Calculated properties

When ZrNBr (space group Pmmn) is calculated with PBE+D3(BJ), the cell volume per atom is 21.4 Å³ per atom. Experimentally, ZrNBr (Pmmn) has a volume of 21.37 Å³/atom (diffraction). We ran DFT-LDA on the (11-20) rhombohedral ordered Ba0.5Sr0.5F2 surface (space group R-3m) (8.6 Å film) and found that its conduction band minimum below the vacuum level is 1.24 eV. We ran PET-OMAD-S+D3(BJ) (machine-learned potential) on tetragonal ordered ZnSe0.5S0.5 (space group P-4m2) and found that its cell volume per atom is 20.1 Å³ per atom. When tetragonal SnZrSr2O6 (space group I4/m) is calculated with DFT (PBE), the lattice constant a is 5.790 Å and the cell parameter along the c axis is 8.339 Å.